stannic oxide (SnO2) (space group P321) / r2SCAN / mean atomic volume 11.9 A^3/atom; vs observed: SnO2 (P42/mnm): volume = 11.91 Å³/atom (diffraction)
K2PtSiTe4 (space group I4/mcm), start: r²SCAN / GW (G0W0@r2SCAN) / calculated band-gap energy 2.13 eV